TiSiC2 [R3m], uniaxial strain ∥ [0001]: -1% by WC -> theoretical smallest direct gap 1.369 eV
Ta2O5 [Cmmm], +3.6% biaxial strain in the (100) plane, other dimensions held by HSE06 -> theoretical smallest direct gap 3.978 eV, energy relative to the unstrained cell 63.60 meV/atom, mean in-plane stress, positive in tension 18.81 GPa [measured: unstrained Ta2O5 (Amm2): band gap = 4.0 eV (powder, diffuse reflectance)]
CdHfN2 [R-3m] by HSE06 -> theoretical smallest direct gap 3.260 eV
Cd5MgS4Se2 [Pmm2] by RS-DDH -> theoretical smallest direct gap 2.425 eV
BaYBS4 [C2/m], fixed BaBiBS4 cell by HSE06 -> theoretical smallest direct gap 2.747 eV
CdGaSbSe [R3m], on the lattice of CdGaSbS by HSE06 -> theoretical smallest direct gap 1.320 eV
Cd4Hg2S4TeSe [P1], +4.5% biaxial strain in the (001) plane by MS1 -> theoretical smallest direct gap 0.288 eV
TiS3 [Cmcm], (010) plane strained biaxially by -1.5% by HSEsol -> theoretical smallest direct gap 0.881 eV [measured: unstrained TiS3 (P21/m): optical gap = 1.0 eV (rounded literature value)]
Li2O [Fm-3m], (110) plane strained biaxially by +0.8% by r2SCANh -> theoretical smallest direct gap 6.929 eV
BaAl2O4 [Ama2], +2% biaxial (001) strain at constant perpendicular cell length by DD-RSH-CAM -> theoretical smallest direct gap 7.668 eV [measured: unstrained BaAl2O4 (P63): band gap = 5.8 eV (approximate)]
FrAlTe2 [P63/mmc] by PBEsol -> theoretical smallest direct gap 0.854 eV
PbSnSSe [R3m], under 1.5 GPa by r2SCANh -> theoretical smallest direct gap 0.317 eV